Simulation summary

At the PBEsol level, the (010) surface of MgLa2TiO6 (P21/c) (5.6 Å film) shows a calculated band gap of 3.32 eV. Measurements on CdO (Fm-3m) find a volume of 12.95 Å³/atom (diffraction). According to PBEsol, CdO (Fm-3m) has a volume of 13.0 Å³ per atom. Experiment gives MoSSe (P3m1) a band gap of 1.96 eV (film, 1 layer, 13 K, scanning tunnelling spectroscopy). At the HSE06@PBE level, a sheet of 3R-MoSSe (R3m) (3 layers) shows a calculated band gap of 0.68 eV. According to HSEsol, a neutral phosphorus vacancy defect (site 2 of 5) in Al<sub>4</sub>GaP<sub>5</sub> (Cm) (30-atom simulation cell) (remark: doubtful) has a net spin moment of the cell of 0.500 μB and a largest spin moment on one atom of 0.066 μB.